Calculated properties

r²SCAN gives Ca12V7ReO32 (P1) a mean atomic volume of 12.8 A^3/atom.
HSE06+D3 predicts that SrYScTe$_{4}$ (P2/m) has a mean atomic volume of 32.3 A^3/atom.
r²SCAN predicts that PbBiO(AsO4) (C2/m) has a mean atomic volume of 15.1 A^3/atom.
r²SCAN predicts that Sr$_{3}$Ag$_{3}$Cd$_{2}$ (Cmcm) has a mean atomic volume of 28.6 A^3/atom.
In experiments on InVO4 (Cmcm), the volume is 13.53 Å³/atom (diffraction). HSE gives InVO$_{4}$ (Cmcm) a mean atomic volume of 13.6 A^3/atom.
r²SCAN gives V12Ni (R-3m) a mean atomic volume of 13.5 A^3/atom.
r²SCAN predicts that CrPt$_{2}$ (I4/mmm) (nonmagnetic calculation) has a mean atomic volume of 14.0 A^3/atom.
r2SCAN+rVV10 predicts that Sc4CSb2 (I4/mmm) has a mean atomic volume of 20.7 A^3/atom.
r²SCAN predicts that Gd$_{2}$Ru$_{3}$Al (R$\bar{3}$m) has a mean atomic volume of 18.2 A^3/atom.
r²SCAN gives Ba3LaO4 (R-3m) a mean atomic volume of 20.3 A^3/atom.
r2SCANh gives Ag$_{8}$Al$_{7}$WO$_{16}$ (P$\bar{3}$m1) a mean atomic volume of 11.3 A^3/atom.
r2SCANh predicts that Ti16Sn8O47Te (Cm) has a mean atomic volume of 11.1 A^3/atom.
r²SCAN gives perovskite CdVO$_{3}$ (Pnma) a mean atomic volume of 10.6 A^3/atom.
In experiments on TmCuS2 (Pnma), the volume is 20.40 Å³/atom (diffraction). r2SCAN+rVV10 gives TmCuS$_{2}$ (Pnma) a mean atomic volume of 19.7 A^3/atom.
HSEsol predicts that Pt$_{7}$Ge(SO$_{4}$)$_{8}$ (P$\bar{1}$) has a mean atomic volume of 14.8 A^3/atom.
r2SCAN+U gives Cs$_{2}$NiO$_{2}$ (I4/mmm) a mean atomic volume of 26.3 A^3/atom.
r2SCANh predicts that Zn32O16SeS15 (I-4) has a mean atomic volume of 15.2 A^3/atom.
r2SCANh predicts that Mg$_{16}$SiC$_{7}$ (Fm$\bar{3}$m) has a mean atomic volume of 14.2 A^3/atom.
As measured, CsAlO2 (Fd-3m) has a volume of 16.60 Å³/atom (diffraction). HSE gives CsAlO$_{2}$ (Fd$\bar{3}$m) a mean atomic volume of 16.8 A^3/atom.
r²SCAN gives LaSbO$_{4}$ (P2$_{1}$/c) a mean atomic volume of 13.8 A^3/atom.
HSE06+D3 predicts that HgCd4S5 (I-4) has a mean atomic volume of 24.6 A^3/atom.
r²SCAN gives K$_{2}$ZnGeSe$_{4}$ (I$\bar{4}$2m) a mean atomic volume of 26.4 A^3/atom.
r²SCAN predicts that ZnSiAsP (Cc) has a mean atomic volume of 20.1 A^3/atom.
r2SCAN+rVV10 predicts that CdTe$_{2}$ (Pa$\bar{3}$) has a mean atomic volume of 30.8 A^3/atom.